Simulation summary

With DFT (LDA), we obtain for SnGeSSe (Pmc2<sub>1</sub>, orthorhombic) (+1% uniaxial strain along [001]) a calculated VBM–CBM gap of 0.52 eV. Calculations on TiNbRu<sub>2</sub> (Fm-3m, cubic) (at 5 GPa) with DFT (PBE) yield a calculated VBM–CBM gap of 0.00 eV. Calculations on TiAg<sub>3</sub> (Pm-3m, cubic) with DFT (r2SCAN) yield a calculated VBM–CBM gap of 0.00 eV. With WC, we obtain for MgZnTe<sub>2</sub> (R3m, rhombohedral) (at 0.5 GPa) a calculated VBM–CBM gap of 1.32 eV. Calculations on In3Cu5O4 (C2) with PBEsol+D3(BJ) yield a calculated VBM–CBM gap of 0.00 eV. Calculations on InGa<sub>2</sub>Al<sub>3</sub>Sb<sub>6</sub> (Pm, monoclinic) with DFT (PBEsol) yield a calculated VBM–CBM gap of 0.47 eV. With HSE06@PBE, we obtain for Zn3S2Se (P3m1) (+4.5% biaxial strain in the (0001) plane) a calculated VBM–CBM gap of 2.35 eV. Calculations on InAlP<sub>2</sub> (P-4m2, tetragonal) (+0.5% uniaxial strain along [110]) with hybrid DFT (HSE06) yield a calculated VBM–CBM gap of 2.32 eV. Experiment gives In0.5Al0.5P (zincblende random alloy, F-43m) a smallest direct gap of 2.6 eV (film, low-temperature optical absorption). With HSE06@PBE, we obtain for Ga2Al2P3As (Cm) (+1.5% uniaxial strain along [001]) a calculated VBM–CBM gap of 1.84 eV. With HSE06@PBE, we obtain for rutile-type calcium dibromide (at 1 GPa) a calculated VBM–CBM gap of 5.81 eV. Calculations on Ni2In-type calcium dihydride (P6<sub>3</sub>/mmc, hexagonal) with PW91 yield a calculated VBM–CBM gap of 0.69 eV. With r2SCAN+rVV10, we obtain for CaIn2C2 (P2/m) a calculated VBM–CBM gap of 0.00 eV.